Calculated properties

With DFT-PBEsol, we obtain for FeLaO3 in Pm-3m a net spin moment of 0.5 μB/atom. When FeLaO3 (orthorhombic perovskite, Pnma) is measured, the saturation moment per atom is 0.0088 μB (single crystal, in a saturating field, weak ferromagnetic moment of canted antiferromagnet). With DFT-r2SCAN, we obtain for α-Sn (remark: without LO-TO splitting) a highest Γ-point phonon frequency of 190 cm^-1. Experimentally, Sn (diamond cubic (alpha-Sn), Fd-3m) has a highest zone-centre phonon of 198 cm⁻¹ (film, 300 K, Raman spectroscopy). With DFT-r2SCAN, we obtain for Ga3Mg in Pm-3m an atomic volume of 18 A^3/atom. Calculations on SnCdO3 in C2/m ((010) biaxial strain, ε = +1%) with SevenNet-l3i5 (machine-learned potential) yield an E_strain of 1.651 meV atom⁻¹ and a half-trace of the in-plane stress tensor (compression negative) of 1.806 GPa. Calculations on AgRbF3 in Pm-3m with DFT (LDA) yield a heat of formation of -2.0 eV atom⁻¹. Calculations on CdZnSeTe in R3m (-1.6% biaxial strain in the (0001) plane) with DFT-PBE yield a lowest optical-branch frequency at the BZ center (negative for an imaginary mode) of 38.63 cm^-1. With DFT-PBEsol, we obtain for Ni2SbBr in P-4m2 a calculated density of 6.682 g/cm3, an average nearest-neighbor distance of 2.418 Å, an a-axis lattice constant of 3.374 Å, a lattice parameter c of 6.963 Å and a mean bond length between the Sb site and its 4 nearest neighbours of 2.438 Å. Calculations on Ge5C3 in P3m1 with DFT-PBE yield a calculated E_gap of 0.0 eV. With DFT-PBE, we obtain for CdZn3Se4 in P3m1 an atomic volume of 25 A^3/atom. With PBE+D3(BJ), we obtain for Au4Ga4SSe7 in P3m1 (at 2 GPa) an atomic volume of 23 A^3/atom. With MACE-MPA-0 (machine-learned potential), we obtain for ordered Ba0.5Ca0.5O in P4/mmm (with the lattice vectors of BaSrO2) (remark: without LO-TO splitting) a highest Γ-point phonon frequency of 305 cm^-1. Calculations on NbSiC2 in P3m1 (ε_[0001] = +2.4%, uniaxial) with DFT-PBEsol yield an electronic density of states near the Fermi level (within about 0.4 eV) of 0.231 states/eV per atom, an E_strain of 7.948 meV atom⁻¹ and a uniaxial stress (+ tensile, − compressive) of 8.961 GPa. Calculations on ZnIn2SiO6 in R-3 with DFT (LDA) yield a calculated E_gap of 1.5 eV. Calculations on GaAu2 in P63/mmc with DFT-PBEsol yield a heat of formation of -0.1 eV atom⁻¹. Calculations on Li2H2NCl in Pm with DFT-PBE yield an atomic volume of 11 A^3/atom. With DFT-PBE, we obtain for L12 Pd3Ti a Hill-averaged Poisson ratio of 0.291, a polycrystalline longitudinal sound velocity of 5.422 km s⁻¹, a shear sound speed (polycrystalline) of 2.944 km s⁻¹ and a Debye temperature from elastic constants of 395.7 K. Calculations on AlSb2PTe5 in P-3m1 (P-3m1 configuration, 0% heteroatomic pairs) with MACE-MPA-0 (machine-learned potential) (remark: doubtful: it includes the strain energy of another functional's geometry) yield a total energy with respect to the P3m1-ordered phase of -4.906 meV atom⁻¹. Calculations on Al2GaIn3N6 in Cm with DFT-PBEsol yield an atomic volume of 13 A^3/atom. With DFT-PBEsol, we obtain for WSnO5 in I4mm an a-axis lattice constant of 5.300 Å, a lattice parameter c of 9.314 Å, a calculated density of 4.856 g/cm3, an average nearest-neighbor distance of 1.860 Å, a minimum first-shell coordination distance d_min of Sn of 1.984 Å and a longest Sn bond length in the first coordination shell of 2.005 Å. Calculations on ordered RbAgSi0.5Ge0.5O3 in C2 with DFT-PBEsol yield a calculated density of 4.920 g/cm3, an average nearest-neighbor distance of 1.939 Å, an a-axis lattice constant of 6.162 Å, a lattice constant b of 12.36 Å, a lattice parameter c of 5.224 Å and a β (conventional cell) of 98.06 degrees. Calculations on Pt4Pd3NiSi8 in Pm (+3% biaxial strain in the (001) plane) with MACE-MPA-0 (machine-learned potential) yield an atomic volume of 15 A^3/atom. With PET-MAD-S 1.6 (machine-learned potential), we obtain for ordered In0.5Al0.5Sb in P-4m2 an atomic volume of 32 A^3/atom. With DFT (LDA), we obtain for TiSiC2 in P3m1 (biaxially strained by +3% in the (0001) plane, cell otherwise fixed) a calculated direct gap Eg,dir of 1.339 eV. Calculations on ordered In0.5Ga0.5P in P3m1 ((0001) biaxial strain, ε = +1.6%) with DFT-PBE yield a lowest optical-branch frequency at the BZ center (negative for an imaginary mode) of 61.46 cm^-1.